Computed values

Task: estimate the PET-OMat-S (machine-learned potential) result for monoclinic strontium tantalum hydride (SrTaH7) (space group P2_1/m, No. 11) (at 12 GPa).
Answer: volume 8.2 A^3/atom

Q: What does PBEsol+SOC give for tetragonal intermetallic HfFeNi6 (space group P4/mmm, No. 123)?
A: The mean density of states in a window of roughly ±0.2 eV centred on E_F is 0.553 states/eV per atom, the maximum local spin moment is 2.978 Bohr magnetons and the maximum on-site orbital magnetic moment (absolute value) is 0.060 Bohr magnetons.

Q: What does GGA-PBEsol give for Cd3MnS3Se (space group Amm2)?
A: The volume is 24.6 A^3/atom.

Task: estimate the TPSS result for orthorhombic intermetallic Y4PtAl3 (space group Pmm2, No. 25) (-3% biaxial strain in the (010) plane).
Answer: calculated energy gap 0.00 eV

Task: estimate the HSE result for α-WB (space group I41/amd).
Answer: calculated energy gap 0.00 eV
Measurements on WB (I41/amd) find a band gap of 0 eV (a metal, no gap).

Q: What does PET-OMat-S (machine-learned potential) give for rhombohedral Ta4C3P (space group R-3m, No. 166)?
A: The volume is 12.5 A^3/atom.

Q: What does GGA-PBEsol give for monoclinic PbSi4C4Sn (space group Cm, No. 8)?
A: The unit-cell parameter a is 11.28 Å, the unit cell dimension b is 3.241 Å, the c-axis lattice parameter is 8.367 Å, the ρ is 5.933 g/cc, the avg. NN distance r_NN is 2.008 Å and the angle between the a and c axes of the conventional cell is 117.1 °.

Q: What does TASK give for monoclinic ordered Mg0.5Hg0.25Zn0.25S (space group Cm, No. 8) (+3% biaxial strain in the (010) plane)?
A: The onset energy of strong light absorption (abs. coeff. 10/μm) is 3.251 eV, the reflectivity R(λ = 589 nm) is 14.90 %, the real refractive index (589 nm) is 2.257, the extinction coefficient at 589 nm is 0.001, the real refractive index (193 nm) is 2.430 and the extinction coefficient at 193 nm is 0.562.

Q: What does r²SCAN give for monoclinic cobalt nickel silicide (CoNiSi2) (space group P2_1, No. 4) (+3.6% biaxial strain in the (010) plane, other dimensions held)?
A: The avg. NN distance r_NN is 2.343 Å, the minimum first-shell distance around Ni is 2.358 Å and the longest Ni bond length in the first coordination shell is 2.832 Å.

Q: What does HSE give for ZrGeO4 (space group I41/a) (+4.5% shear strain between [100] and [001]) (remark: doubtful)?
A: The average electron effective mass is 0.99 m_e.

Q: What does GGA-PBEsol give for trigonal SrRuTeO6 (space group P312, No. 149)?
A: The volume is 14.1 A^3/atom.

Q: What does LDA give for LiZrRhSi (space group F-43m) (remark: without LO-TO splitting)?
A: The highest optical phonon frequency at Γ is 437 cm-1.

Task: estimate the PET-OMAD-S (machine-learned potential) result for tetragonal Rb2CdSiTe4 (space group I-42m, No. 121) (remark: without LO-TO splitting).
Answer: highest optical phonon frequency at Γ 336 cm-1

Q: What does HSE give for Sc3Ag2In (space group P4/mmm) (on the lattice of Sc3Zn2In)?
A: The calculated energy gap is 0.00 eV.

Q: What does GGA-PBEsol give for monoclinic Ag4Zn2TiGeS8 (space group C2, No. 5) (on the lattice of Ag4Zn2TiGeSe8)?
A: The reciprocal of the direction-averaged inverse hole effective mass is 1.246 m_e.

Q: What does HSE12s give for Hf2TlC MAX phase (+1.5% uniaxial strain along [0001])?
A: The calculated energy gap is 0.00 eV.